DFT results

Within SevenNet-0 (machine-learned potential), NbMnCoAl (space group F-43m, #216) is found to have an atomic volume of 13.4 Å3/atom.

Within PET-OMat-S (machine-learned potential), SrPbTi2O6 (space group P4/mmm, #123) is found to have an atomic volume of 12.4 Å3/atom.

AlInGa4P4As2 (space group Cm, #8) (+1% biaxial strain in the (100) plane) was studied in GFN1-xTB (tight binding), where its atomic volume equals 23.2 Å3/atom.

When unstrained TiN (Fm-3m) is measured, the volume is 9.49 Å³/atom (diffraction). Within PBEsol, TiN (-1.5% uniaxial strain along [001]) is found to have an atomic volume of 9.2 Å3/atom.

Within SevenNet-0 (machine-learned potential), NaSbOSe (space group R3m, #160) is found to have an atomic volume of 19.7 Å3/atom.

HfCoNiSi2 (space group I-4m2) was studied in MACE-MPA-0 (machine-learned potential), where its atomic volume equals 13.6 Å3/atom.

Experimentally, unstrained Sb2Te3 (R-3m) has a volume of 31.97 Å³/atom (302 K, diffraction). Sb2Te3 (space group Pnma, #62) (+2.4% uniaxial strain along [001]) was studied in PET-OMAD-S+D3(BJ) (machine-learned potential), where its atomic volume equals 29.5 Å3/atom.

Within PBEsol, Sr2HfGeO6 (space group Fm-3m, #225) is found to have an atomic volume of 12.3 Å3/atom.